Computed values

* CoNiB [Ima2, no. 46], Mn_Co center, 25% Mn: DFT-LDA electronic DOS in a window of about ±0.4 eV centered on the Fermi energy 0.931 states/eV per atom, electron spin polarization in an energy window around EF -14.66 %, total magnetization of the cell 4.141 μB, maximum local spin moment 2.536 μB
* InGaN2 [Pmn21], (100) surface, 10.2 Å film: HSE06@PBE calculated band gap Eg 1.66 eV; vs observed: In0.5Ga0.5N (alloy, wurtzite, P63mc): band gap 1.75 eV (film, 295 K, optical absorption)
* rutile germanium oxide(001), 7.2 Å film: DFT-LDA calculated band gap Eg 0.52 eV; vs observed: bulk GeO2 (rutile, P42/mnm): band gap 4.68 eV
* WC-type NbN [P-6m2], C substituting for N, under -0.5% of biaxial strain in the (0001) plane, 12.5% C: r²SCAN (remark: doubtful) electronic DOS in a window of about ±0.4 eV centered on the Fermi energy 0.232 states/eV per atom
* Mo4Se5S3 [Cm], sheet, 1 layer: r2SCAN+D3(BJ) (remark: doubtful) E_vac − E_VBM 5.64 eV
* SiGe(110) [Imm2, no. 44], 3.4 Å film, hydrogen-capped: DFT-LDA calculated band gap Eg 1.85 eV; vs observed: Si0.5Ge0.5 (alloy, amorphous): optical gap 1.43 eV (film, hydrogenated a-Si,Ge:H, about 50 at.% Ge, magnetron sputtered, Tauc plot)
* TiMoN2 [P-6, no. 174], Bi_Mo center (site 1 of 3), 1 in 9: GGA-PBE electronic DOS in a window of about ±0.4 eV centered on the Fermi energy 0.218 states/eV per atom
* HfSeTe [P3m1, no. 156], 2D sheet, 3 layers: PBE+D3(BJ) (remark: doubtful) vacuum work function 4.84 eV
* Ta2NbN3 [P3, no. 143], W_Nb center (3-fold site), 1 in 6: MACE-MPA-0 (machine-learned potential) energy of substitution 0.96 eV
* CdZnO2(11-20) [R3m, no. 160], 6.9 Å film: SCAN electron affinity χ 4.75 eV
* α-LiH2N [I-4], neutral Li vacancy (4-fold site), 32-atom cell, from the pure elements: PET-OMat-S+D3(BJ) (machine-learned potential) E_f 3.20 eV
* AgCu2Al3(100) [C2, no. 5], 4.5 Å film: GGA-PBEsol (remark: doubtful) electronic DOS in a window of about ±0.2 eV centered on the Fermi energy 0.427 states/eV per atom
* YScN2 [P4/mmm, no. 123], O_N center (next to 4 Sc and 2 Y), 1 in 16: MACE-MPA-0 (machine-learned potential) energy of substitution -3.44 eV
* Li4H4SeSO10 [P1, no. 1]: MACE-MPA-0 (machine-learned potential) average volume per atom 11.6 A^3/atom
* Pb2MoWO8 [I-4]: DFT-LDA CBM effective mass 1.07 mₑ
* WMoSi4(100) [C2/m, no. 12], 3.9 Å film: GGA-PBEsol vacuum work function 4.47 eV
* Sb3Se8 [R-3, no. 148]: PET-OMAD-S (machine-learned potential) average volume per atom 25.3 A^3/atom
* GaAl, (10-10)-oriented film, about 8 Å thick ({211} on the underlying cubic axes), with Zn for the outermost Al: GGA-PBE (remark: doubtful) electronic DOS in a window of about ±0.2 eV centered on the Fermi energy 0.456 states/eV per atom
* GeSb2SeTe3, Sn_Sb center (next to 6 Te) in a sheet, 25% Sn: r²SCAN (remark: doubtful) vacuum work function 4.64 eV
* IrRh5, (100)-oriented film, about 13 Å thick ({111} on the underlying cubic axes): GGA-PBE electronic DOS in a window of about ±0.2 eV centered on the Fermi energy 1.428 states/eV per atom
* open-framework elemental silicon (Si24): HSE06@PBE calculated largest gap near EF 1.003 eV, calculated gap between the highest occupied and lowest unoccupied levels 1.003 eV; vs observed: band gap 1.3 eV (orthorhombic o-Si24 (CAS zeolite type), quasidirect, approximate)
* rutile vanadium(IV) oxide(001), 6.8 Å film: PET-OMAD-S (machine-learned potential) surface energy per unit area 1.38 J m⁻²
* ZnAl2Se4 [Ama2], As substituting for Se (next to 3 Al), 12.5% As: revPBE+D3(BJ) (remark: doubtful) total magnetization of the cell 0.291 μB, maximum local spin moment 0.090 μB
* InAl5As6 [Cm, no. 8]: GGA-PBEsol calculated largest gap near EF 1.387 eV, calculated gap between the highest occupied and lowest unoccupied levels 1.387 eV